Calculated properties

- (100)-oriented orthorhombic Cu3Sn surface (Pmmn), 4.3 Å film: PBEsol E_vac − EF 4.54 eV
- (101)-oriented tetragonal RhPb2 surface (I4/mcm), 11.0 Å film: PBEsol E_vac − EF 4.10 eV
- (0001)-oriented D019 Ti3Ga surface, 20.7 Å film: PBEsol E_vac − EF 4.20 eV
- (11-20)-oriented hexagonal ordered Ta0.5Nb0.5C surface (P-6m2), 6.1 Å film: r2SCAN E_vac − EF 3.79 eV
- (010)-oriented orthorhombic ordered W0.2Mo0.8 surface (Fmmm), 4.4 Å film: PBEsol E_vac − EF 4.51 eV
- (010)-oriented orthorhombic ThWB4 surface (Cmmm), 9.6 Å film: r²SCAN+SOC E_vac − EF 3.14 eV
- CoCuSi2 (Pmc21), (010) surface, 5.6 Å film: r2SCAN E_vac − EF 4.05 eV
- (010)-oriented monoclinic PdTeSe surface (P2_1/c), 9.6 Å film: PBE E_vac − EF 4.78 eV
- (001)-oriented monoclinic RuCoSi2 surface (P2_1), 13.7 Å film: PBE E_vac − EF 4.59 eV
- (111)-oriented L12 Fe3Ni surface (Pm-3m), 10.0 Å film: PBE E_vac − EF 4.69 eV
- RhCo2 (P-3m1), (10-10) surface, 9.0 Å film: PBE E_vac − EF 4.62 eV
- (100)-oriented orthorhombic NbIrSi surface (Pnma), 6.4 Å film: PW91 E_vac − EF 4.63 eV
- (101)-oriented tetragonal AuTl2 surface (I4/mcm), 11.4 Å film: PBE E_vac − EF 3.60 eV
- MnCo2Si, thin film exposing the (110) face, about 8 Å thick: PBEsol E_vac − EF 4.90 eV
- Sc2In2AlN5 (C2/m), (100) surface, 9.1 Å film: r2SCAN E_vac − EF 5.14 eV
- (010)-oriented orthorhombic CoNiGe2 surface (Pmc2_1), 6.0 Å film: PBE E_vac − EF 4.35 eV
- B2 NiAl (Pm-3m), (110) surface, 12.3 Å film: r2SCAN E_vac − EF 4.87 eV [experiment: work function 4.81 eV (CsCl structure (B2), (110) face, photoemission low-energy cutoff)]
- (11-20)-oriented rhombohedral TiNbC2 surface (R-3m), 7.7 Å film: LDA E_vac − EF 4.18 eV
- (10-10)-oriented 1T-IrTe2 surface, 10.2 Å film: optB88-vdW E_vac − EF 4.84 eV [experiment: IrTe2 (P-3m1): work function 5.3 eV (single crystal, (001) face, 298 K, photoemission secondary-electron edge)]
- Cu2NI (I-4m2), (100) surface, 5.3 Å film: LDA E_vac − EF 5.39 eV
- (001)-oriented FeSi-type ZrSb surface, 5.6 Å film: PBEsol E_vac − EF 4.48 eV
- HfNbN2 (P-6m2), (11-20) surface, 9.1 Å film: PBEsol E_vac − EF 4.04 eV
- Ti2SeS (Imm2), (100) surface, 8.4 Å film: PBE E_vac − EF 3.77 eV
- CrB2, thin film exposing the (11-20) face, about 7 Å thick, with W for the outermost Cr: PBEsol E_vac − EF 5.18 eV